Computed values

Formula  Space group  System  Theory  Remark  Result  measured
HfTi2N3  Immm  anion: N  r²SCAN  -  reaction energy for hydrolysis to NH3 -1.79 eV per H₂O  -
BaHf(BO3)2  R-3c  -  an optimally tuned hybrid (PBE-based, with a spin-orbit correction)  -  calculated E_g,dir − E_g,fund (OT hybrid functional) 0.00 eV  -
TlIn16Se7S16  Pmm2  (1 1 1)-oriented surface  r²SCAN  perhaps lowered by a distortion  specific surface energy 0.41 J m-2  -
Mn4PbGe  P4/nmm  -  r²SCAN  -  maximum on-site magnetic moment 3.84 μ_B; magnetization 0.08 T; unsigned degree of spin polarisation at E_F 15 %; energy of the lowest non-ferromagnetic order relative to the ferromagnetic state -123.5 meV per magnetic atom  -
B2SO6  I-42m  -  r2SCAN+rVV10  -  formation enthalpy -1.94 eV/atom  -
η-MgZn2  P63/mmc  -  GGA-PBEsol  -  volume 15.9 Å3/atom  volume 16.23 Å³/atom (diffraction)
BeSiN2 (beryllium silicon nitride)  Pca21  -  GW (G₀W₀@r2SCAN)  -  calculated energy band gap 7.66 eV  -
Ti14W4B4C17  R-3m  (0001)-oriented surface  GGA-PBEsol  -  specific surface energy 1.11 J m-2  -
LaBiAl2O6  Pmc21  -  HSE  -  volume 10.9 Å3/atom  -
Ti3B4Bi2  Immm  -  r2SCAN+rVV10  -  calculated energy band gap 0.00 eV  -
Co4VN5  I-4  neutral N vacancy defect (Va_N), N-rich chemical potentials  r²SCAN  -  defect formation energy 1.31 eV  -
Cd2Au2O7  Fd-3m  -  r2SCANh  -  calculated direct band gap 1.13 eV; theoretical density 9.18 g/cc; energy above the lowest-energy combination of other phases 188 meV per atom  -